First-principles data

Crystal; Space group; System; Functional; Result; experiment
SrBeAsH; P3m1; -; PBEsol; "directionally averaged hole effective mass (harmonic mean) 0.749 m₀; modulus of rigidity (Hill average) 52.39 GPa; isotropic Young's modulus in the Voigt–Reuss–Hill (VRH) scheme 123.3 GPa; stiffness matrix element C11 155.0 GPa; stiffness matrix element C12 31.92 GPa"; -
NbTiGe; I4/mmm; -; vdW-DF-cx; volume per atom 16.0 Å³ per atom; -
PdTeSe; P3m1; -; PBEsol; "DOS within ~0.2 eV of E_F 0.450 states/eV per atom; Fermi velocity averaged over the Fermi surface 5.900 10⁵ m/s; ħω_p (directional average) 5.316 eV; basal-plane Drude plasma energy ħω_p 5.564 eV; Drude plasma energy ħω_p along the c axis 4.782 eV; direction-averaged ρλ 13.31 10⁻¹⁶ Ω m²"; -
1T-PdSe₂; -; pressurized to 15 GPa; r²SCAN; theoretical energy band gap 0.00 eV; PdSe2 (layered pentagonal, Pbca) at ambient pressure: band gap 0.49 eV (300 K, photoconductor spectral response)